| compound | symmetry | case | theory | result | expt. |
|---|---|---|---|---|---|
| cubic CeO2 | - | +1% equibiaxial strain in (111) | r²SCAN0 | calculated VBM–CBM gap 4.57 eV | unstrained CeO2 (fluorite, Fm-3m): band gap 3.23 eV (diffuse reflectance) |
| ScGaB2N4 | P-42m | under uniaxial strain of -0.8% in the [110] direction | SCAN | harmonic mean of the directional hole effective masses 1.234 mₑ; strain energy per atom 0.641 meV/atom; σ_uniaxial (tensile > 0) -2.939 GPa | - |
| SrSnSb | R3 | - | PET-OMAD-S (machine-learned potential) | ΔE_f -0.48 eV atom⁻¹ | - |
| IrCoAl2 | P4/mmm | - | PBE | electronic density of states near the Fermi level (within about 0.2 eV) 0.308 states/eV per atom; spin polarization P close to the Fermi level 21.89 %; maximum local spin moment 0.313 μ_B | - |
| YSc3AlN5 | R3m | - | r2SCAN | calculated VBM–CBM gap 0.48 eV | - |
| BiSb3Se3Te3 | R3m | under uniaxial strain of -1.6% in the [100] direction | PET-MAD-S 1.6+D3(BJ) (machine-learned potential) | strain energy per atom 1.263 meV/atom; σ_uniaxial (tensile > 0) -0.831 GPa | - |
| BaSnGe3O9 | P-6c2 | - | rigid-ion Morse (force field) | cell volume per atom 16.0 Å^3/atom | volume 15.04 Å³/atom (diffraction) |
| Al3B5N8 | Imm2 | - | optB88-vdW | cell volume per atom 10.5 Å^3/atom | - |